{"formula": "WGeSi", "sg": "I4mm", "case": "(110) slab, film thickness 4.6 Å", "xc": "PET-OMat-S (machine-learned potential)", "surface energy [J/m2]": 1.72}
{"formula": "MoSeTe", "sg": "Pmma", "case": "In_Mo center (next to 2 Se and 4 Te), 1 in every 8 substituted", "xc": "PBE+D3(BJ)", "remark": "doubtful", "total spin moment ms of the cell [μ_B]": 0.330, "largest local spin magnetic moment μ_spin [μ_B]": 0.081}
{"formula": "C14 Laves phase TiFe2", "sg": "P63/mmc", "xc": "MACE-MPA-0 (machine-learned potential)", "volume per atom [A^3/atom]": 12.9, "experiment": "volume 12.89 Å³/atom (diffraction)"}
{"formula": "ThCr2Si2-type Ru2BaAs2", "case": "neutral V_Ba center, 25-atom host supercell, chemical potentials taken from the elemental phases", "xc": "PET-MAD-S 1.6 (machine-learned potential)", "ΔEf [eV]": 3.48}
{"formula": "ordered CdSe0.5Te0.5", "sg": "R3m", "case": "neutral V_Te center, 28 atoms/cell", "xc": "PBE0@PBE", "theoretical widest DOS gap near the Fermi level EF [eV]": 2.252, "theoretical occupied-unoccupied gap [eV]": 2.252}
{"formula": "ordered RuGe0.5Si0.5", "sg": "P4/mmm", "case": "(110) slab, film thickness 8.3 Å", "xc": "rVV10", "density of states within about 0.2 eV of the Fermi energy [states/eV per atom]": 0.459}
{"formula": "ordered Hf0.5Ti0.5VO4", "sg": "Cmm2", "case": "neutral Ti_V center (site 1 of 2), 24 atoms/cell", "xc": "PBEsol", "density of states within about 0.4 eV of the Fermi energy [states/eV per atom]": 0.331, "spin polarisation of the electronic states near the Fermi level [%]": 88.45, "total spin moment ms of the cell [μ_B]": 2.998, "largest local spin magnetic moment μ_spin [μ_B]": 1.045}
{"formula": "ordered Hf0.8Ti0.2C", "sg": "R-3m", "xc": "r2SCAN", "a [angstrom]": 3.245, "unit-cell parameter c [angstrom]": 39.61}
{"formula": "Sc2S3", "sg": "C2/m", "case": "Se substituting for S (site 1 of 2), 1 in 18", "xc": "optB88-vdW", "remark": "doubtful: it includes the strain energy of another functional's geometry", "energy of substitution [eV]": 0.80}
{"formula": "CoInO3", "sg": "P6_3/mmc", "case": "Mg_Co center, 1 in every 6 substituted", "xc": "PBE", "energy of substitution [eV]": -3.47}
{"formula": "ordered W0.5Mo0.5O2", "sg": "Cmmm", "case": "(010) slab, film thickness 10.5 Å", "xc": "PBE", "density of states within about 0.2 eV of the Fermi energy [states/eV per atom]": 0.419}
{"formula": "NiCo3Si8", "sg": "I4/mmm", "case": "neutral V_Co center (site 1 of 2), 24-atom host supercell, chemical potentials taken from the elemental phases", "xc": "PBE", "remark": "doubtful: it includes the strain energy of another functional's geometry", "ΔEf [eV]": 2.15}